According to DFT-r2SCAN, TaIrSi (space group No. 62) has an energy liberated on incorporation of N$_2$ of 3.17 eV per molecule and a gravimetric N$_2$ uptake in the first step of 7.0 %.
According to PBEsol+DMFT at 600 K with a fixed double counting, paramagnetic, Ca$_2$FeRhO$_6$ (space group No. 14) (double counting: fixed, bands: pbesol, kelvin: 600) has a gap in the paramagnetic DMFT spectral function of 0.0 eV, a max. long-lived local moment m$_z$ (DMFT, PM phase) of 3.19 μ_B and a largest DMFT instantaneous local moment m$_{inst}$ along the spin quantisation axis of 3.42 μ_B.
According to DFT-HSE06, Ra2CuTeO6 (space group #139) has a cell volume per atom of 14 Å3/atom.
According to DFT-r2SCAN, the ZrIrZn (001) surface (space group No. 63) has a specific surface energy of 1.8 J m⁻².
According to HSE06 with spin-orbit coupling, CaCdTe2 (space group I-42d) has a calculated band gap of 2.5 eV.
At the DFT-HSE06 level, Ba4OF6 (space group P63mc) shows a calculated band gap of 5.3 eV.
According to DFT-r2SCAN, Ba$_3$SiO$_5$ (space group No. 140) has a cell volume per atom of 17 Å3/atom. When it is measured, the volume is 16.62 Å³/atom (diffraction).
According to DFT-r2SCAN, the Hf$_2$Zn (103) surface (space group No. 139) has a specific surface energy of 1.9 J m⁻².
At the r2SCAN+U level, Bi$_3$V$_{16}$O$_{32}$ (space group No. 1) (remark: the magnetic order is undecided) shows a magnetic moment per atom of 0.5 μB/atom.
At the DFT-r2SCAN level, the (210) surface of MgRh2Si (space group Fm-3m) shows a specific surface energy of 1.8 J m⁻².
According to DFT-r2SCAN, the FeGe$_2$ (101) surface (space group No. 140) has a specific surface energy of 1.0 J m⁻².
According to DFT-r2SCAN, FeGa4Al (space group I4/mcm) has a cell volume per atom of 16 Å3/atom.